Calculated properties

Formula & Symmetry & Case & Method & Remark & Result & experiment \\
\hline
ordered In0.5Ga0.5S & - & two-dimensional (2D) nanosheet & LDA (VWN) & doubtful: it includes the strain energy of another functional's geometry & mixing energy relative to isostructural GaS and InS sheets 12.61 meV/atom & - \\
Pt3Cd & Pm-3m & (111) surface, 9.2 Å film & vdW-DF-C09 & - & calculated band gap 0.00 eV & - \\
Ge5SiN8 & I-4 & Sb substituting for Ge (site 1 of 2), 1 in 10 & PBEsol & doubtful & net spin magnetic moment per cell 0.411 μ_B; largest atomic spin magnetic moment 0.078 μ_B & - \\
WS2 & P63/mmc & sheet, 5 layers & PBE+D3(BJ) & - & cleavage energy 0.58 J/m^2 & - \\
AlBNP & P3m1, #156 & - & r²SCAN & - & ΔHf -0.87 eV per atom & - \\
CaMg & - & (11-20) slab, slab thickness ca. 7 Å, Miller indices {110} in the underlying cubic lattice, Sr substitution at the outermost Ca positions & LDA & - & density of electronic states g(E) within roughly 0.2 eV on either side of the Fermi level 1.034 states/eV per atom & - \\
2H-MoTe2 & P63/mmc, #194 & two-dimensional (2D) nanosheet, 3L & vdW-DF-cx & - & EA 4.01 eV & MoTe2 (P63/mmc): electron affinity = 4.14 eV (film, 5.6 nm, UPS valence edge combined with the Tauc gap) \\
SrSnP & - & (001) film, about 9 Å thick (on the ordered crystal's own axes), with In for the outermost Sn & WC & - & EA 4.56 eV & - \\